Simulation summary

Hf4ZrN5 in R-3m, +3% biaxial strain in the (010) plane, other dimensions held; AM05; density of states within about 0.2 eV of the Fermi level: 0.318 states/eV per atom; energy relative to the unstrained cell: 40.44 meV/atom; mean in-plane stress, positive in tension: 17.34 GPa
delafossite LuAgO2 in R-3m; optB88-vdW (remark: doubtful: the cell isn't fully relaxed); calculated band gap: 2.02 eV
chalcopyrite LiInTe2; PET-OMat-S (machine-learned potential); volume: 34.1 Å³/atom
B2 NiAl in Pm-3m, -1% uniaxial strain along [111]; EAM (force field); volume: 13.3 Å³/atom; vs expt.: unstrained NiAl (Pm-3m): volume = 11.96 Å³/atom (diffraction)
calcium tin cadmium oxide (CaSnCdO3) in P4mm, with the lattice vectors of CaSnZnO3; LDA; density of states within about 0.4 eV of the Fermi level: 0.093 states/eV per atom
18R-ZnS, [0001] axis strained uniaxially by -0.5%; PBEsol; hole mass (harmonic mean over directions): 0.386 m_e; energy relative to the unstrained cell: 0.230 meV/atom; uniaxial stress, positive in tension: -0.610 GPa; vs expt.: unstrained ZnS (phase not stated): hole mass = 0.58 m_e (300 K, zincblende and wurtzite not distinguished)
ordered Ge0.75Si0.25 in P-6m2, [0001] axis strained uniaxially by +1%; Tersoff (force field); volume: 22.1 Å³/atom
barium strontium niobium oxide (BaSr2Nb3O9) in P4/mmm, (110) biaxial strain, ε = +1.6%; PBE; density of states within about 0.4 eV of the Fermi level: 0.256 states/eV per atom; mean in-plane stress, positive in tension: 4.488 GPa
tin silicide (SnSi2) in Imma; PBEsol; bulk modulus: 71 GPa
ordered In0.5Ga0.5N in Cm, [001] axis strained uniaxially by +0.5%; GFN1-xTB (tight binding); energy relative to the unstrained cell: 0.100 meV/atom; uniaxial stress, positive in tension: 0.438 GPa
gold aluminum manganese oxide (AuAlMn2O6) in Pmm2, under an applied pressure of 5 GPa; PBE (remark: doubtful: it relaxed to a cell whose proportions differ from the given one's by over 8%); density of states within about 0.2 eV of the Fermi level: 0.347 states/eV per atom; spin polarisation near the Fermi level: 68.42 %; largest spin moment on one atom: 3.187 μB
CdPbO2 in P4mm, at 3 GPa; PBE0@PBE; calculated band gap: 2.75 eV
Pb2P2O7 in P21/c; PBE (remark: doubtful); hole mass (harmonic mean over directions): 1.439 m_e
ordered PbZr0.5Ti0.5O3 in P4mm, under an applied pressure of 2.5 GPa; GLLB-SC; calculated band gap: 3.24 eV
rutile SnO2, (001) biaxial strain, ε = +3.6%; BLYP; lowest optical phonon at the zone centre (negative if imaginary): 112.6 cm⁻¹
ordered Rb0.5K0.5AsF6 in P-1, (001) biaxial strain, ε = -0.8%; PBEsol; volume: 15.0 Å³/atom
cesium potassium palladium bromide (CsKPdBr4) in Pmmm; HSE06@PBE; calculated band gap: 2.68 eV
Zr3C in R-3c; LDA; density of states at the Fermi level: 0.892 states/eV per atom
scandium yttrium nitride (ScYN2) in C2; PBE; lowest optical phonon at the zone centre (negative if imaginary): 79.13 cm⁻¹
Hf2TiCN2 in Imm2; PET-OMat-S (machine-learned potential) (remark: without LO-TO splitting); highest zone-center phonon frequency: 630 cm-1
NiAs-type CrSb in P63/mmc, at 10 GPa; MACE-MPA-0 (machine-learned potential); volume: 18.7 Å³/atom; vs expt.: CrSb (P63/mmc) at ambient pressure: volume = 19.88 Å³/atom (diffraction)
cubic BaSnO3 in Pm-3m, (110) biaxial strain, ε = -1.2%; PBE; density: 7.059 g/cm³; mean distance to the nearest neighbour: 2.241 Å; shortest distance from Sn to its first shell of neighbours: 2.062 Å; longest distance from Sn to its first shell of neighbours: 2.082 Å; strain normal to the (110) plane: 0.717 %; vs expt.: unstrained BaSnO3 (cubic, Pm-3m): density = 7.24 g/cm³ (298 K)
Zr6FeTeS in P-6; r²SCAN; formation energy: -0.65 eV/atom
ordered K1.5Li0.5ZnS2 in Imm2, under an applied pressure of 5 GPa; PBEsol; volume: 20.2 Å³/atom
ordered SnS0.2Te0.8 in I4/mmm; AM05; elastic constant C44: 16.00 GPa; Poisson's ratio (Hill average): 0.257; longitudinal speed of sound in a polycrystal: 3.753 km/s; transverse speed of sound in a polycrystal: 2.145 km/s; elastic Debye temperature: 227.6 K
intermetallic PtCuAl2 in P-3m1; PET-OMAD-S (machine-learned potential) (remark: without LO-TO splitting); highest zone-center phonon frequency: 269 cm-1
BaSrSbCl in P4/mmm; HSE06; calculated smallest direct gap: 0.236 eV
cesium chloride (CsCl) in Pm-3m, (110) biaxial strain, ε = -3%; PET-OMAD-S (machine-learned potential); energy relative to the unstrained cell: 7.607 meV/atom; mean in-plane stress, positive in tension: -1.321 GPa
intermetallic MoRu in P-3m1; TPSS; density of states within about 0.2 eV of the Fermi level: 1.035 states/eV per atom
yttrium aluminum nitride (Y6AlN7) in C2/m; PBE; bulk modulus: 158 GPa
ordered Zr0.5Ti0.5V2Si6 in P2; LAK; calculated band gap: 0.00 eV
PbSiGeC in R3m; PBE; volume: 20.6 Å³/atom